Experiment gives Ba2NdNbO6 (C2/m) a volume of 15.69 Å³/atom (diffraction). We ran r2SCAN on Ba2NdNbO6 in Fm-3m and found that its average volume per atom is 16 Å³/atom.
When VRu2Ir intermetallic in Ama2, #40 is calculated with r2SCAN, the bulk modulus B is 307 GPa.
We ran r2SCAN+rVV10 on the cesium rhodium bromide Cs3Rh2Br9 in P63/mmc, #194 and found that its energy above the ground-state hull is 0.0 meV per atom, its cohesive energy is 3.20 eV atom⁻¹ and its crystal density is 4.93 g/cm³.
We ran r2SCAN on the copper palladium tin sulfide Cu2PdSnS4 in I-42m, #121 and found that its principal EFG component Vzz at the Cu site is -1.51 ×10²¹ V/m², its Cu-site field-gradient asymmetry parameter is 0.00, its magnitude of the Cu quadrupole coupling constant is 8.02 MHz, its highest NQR transition frequency for Cu is 4.01 MHz, its principal EFG component Vzz at the Sn site is -3.79 ×10²¹ V/m² and its Sn-site field-gradient asymmetry parameter is 0.00.
We ran r2SCAN on Pd7Zn intermetallic in I4/mmm, #139 and found that its ε′(633 nm) is -14 and its imaginary part of the dielectric constant at a wavelength of 633 nm is 19.
When Cl3 H1 Ra1 in P21/c, #14 is calculated with r2SCAN+rVV10, the principal EFG component Vzz at the Ra site is -19.6 ×10²¹ V/m², the Ra-site field-gradient asymmetry parameter is 0.82, the principal EFG component Vzz at the H site is 1.11 ×10²¹ V/m², the H-site field-gradient asymmetry parameter is 0.06, the magnitude of the H quadrupole coupling constant is 0.077 MHz and the highest NQR transition frequency for H is 0.059 MHz.
When the nickel rhodium fluoride NiRh2F11 in Iba2, #45 is calculated with HSE06, the largest magnitude of the magnetisation integrated over one Ni-centred atomic sphere is 1.77 Bohr magnetons, the largest magnitude of the magnetisation integrated over one Rh-centred atomic sphere is 0.79 Bohr magnetons and the largest magnitude of the magnetisation integrated over one F-centred atomic sphere is 0.16 Bohr magnetons.
When the silver palladium selenide AgPdSe4 in P2/m, #10 is calculated with r2SCAN, the average volume of silver atoms by Bader partitioning is 19.5 Å³, the average volume of palladium atoms by Bader partitioning is 16.1 Å³ and the average volume of selenium atoms by Bader partitioning is 24.5 Å³.
When the lithium copper oxide Li4CuO3 in Cc, #9 is calculated with r2SCAN shifted to the HSE06 gap, the energy at which direct absorption first reaches 1 per micrometre is 3.16 eV, the calculated excess of the optical onset over the energy gap is 0.02 eV, the energy at which direct absorption first reaches 10 per micrometre is 3.42 eV, the direct optical absorption coefficient α at λ = 589 nm is 0.00 per μm and the ideal solar cell efficiency for a 0.5 μm thick absorber with direct absorption only is 3.0 %.
When Ba7Pd4Pt in Cm is calculated with r2SCAN, the calculated band gap in the presence of spin-orbit coupling is 0.00 eV.
When O1 Rh1 Sb1 Y1 in P4/nmm, #129 is calculated with r2SCAN, the magnitude of the Sb quadrupole coupling constant is 123 MHz, the highest NQR transition frequency for Sb is 37.0 MHz, the principal EFG component Vzz at the O site is 0.21 ×10²¹ V/m², the O-site field-gradient asymmetry parameter is 0.00, the magnitude of the O quadrupole coupling constant is 0.131 MHz and the highest NQR transition frequency for O is 0.039 MHz.
When Ca6Mg5Ag intermetallic in Cmmm, #65 is calculated with r2SCAN, the g(EF) is 0.70 per eV per atom.
Experimentally, CdSnO3 (R-3) has a band gap of 3.07 eV (ilmenite). When ilmenite CdSnO3 in R-3 is calculated with r2SCAN, the bandgap (r2SCAN, SOC not included) is 1.80 eV.
When Ag5Au intermetallic in Amm2, #38 is calculated with r2SCAN, the CIELAB lightness is 96, the CIELAB a* is -5, the CIELAB b* (+ yellow, − blue) is 12 and the C* is 13.
We ran r2SCAN+rVV10 on Sr2NiP in R3m and found that its unscreened free-electron (Drude) plasma energy is 3.28 eV, its minimum Drude plasma frequency over polarization directions is 0.90 eV, its lowest plasmon energy is 11.10 eV, its −Re(ε)/Im(ε) at a wavelength of 633 nm is 0.17, its αs (opaque sample) is 51 % and its luminous transmittance T_lum for a 10 nm thin film is 50 %.
We ran r2SCAN+rVV10 on the potassium cerium thorium telluride K2CeThTe4 in P2/m, #10 and found that its calculated band gap in the presence of spin-orbit coupling is 0.00 eV.
When Ca3ZnIn3 intermetallic in C2/m, #12 is calculated with r2SCAN, the principal EFG component Vzz at the Zn site is 4.06 ×10²¹ V/m², the Zn-site field-gradient asymmetry parameter is 0.14, the magnitude of the Zn quadrupole coupling constant is 12.0 MHz and the highest NQR transition frequency for Zn is 3.58 MHz.
When the magnesium manganese indium oxide MgMnInO4 in P4122, #91 is calculated with r2SCAN+U, the in-plane electron effective mass m*ab is 1.2 m_0 and the electron mass parallel to the c-axis is 8.8 m_0.
We ran r2SCAN on the copper nickel cobalt selenide CuNiCoSe4 in Imma, #74 and found that its modulus of rigidity (G) is 36.1 GPa, its Young's modulus E is 96.3 GPa, its Poisson's ratio is 0.33, its crystal density is 6.58 g/cm³, its incompressibility K is 96.6 GPa and its universal elastic anisotropy (AU) is 0.01.
When the potassium thallium platinum oxide K2Tl2PtO6 in C2/m, #12 is calculated with r2SCAN, the electron band mass is 0.66 m_0.
We ran r2SCAN + spin-orbit coupling on Ac1 F7 Ge1 in P21/m, #11 and found that its valence-band spin splitting is 0.00 meV, its valence-band spin-splitting coefficient α is 0.00 eV Å, its SOC-induced conduction-band spin splitting is 0.00 meV and its spin-splitting parameter α of the conduction band is 0.00 eV Å.
We ran r2SCAN on PtCu5Al6 intermetallic in Immm, #71 and found that its reflectance at a wavelength of 450 nm is 69 %, its reflectance at a wavelength of 550 nm is 68 %, its reflectance at a wavelength of 633 nm is 70 % and its reflectance at a wavelength of 650 nm is 71 %.
We ran r2SCAN+rVV10 on the cesium rubidium iridium bromide CsRb2IrBr6 in Pmmn, #59 and found that its calculated direct band gap is 2.03 eV and its calculated band gap in the presence of spin-orbit coupling is 1.79 eV.
We ran r2SCAN+rVV10 on F2 La2 N1 in P-3m1, #164 and found that its E_f is -3.1 eV atom⁻¹.